Benchmark for K2Pr4O2Cl9 (P21/m)

Volume
- calculated, r2SCAN+rVV10: 25.43 Å³/atom
- measured: 25.20 Å³/atom (diffraction)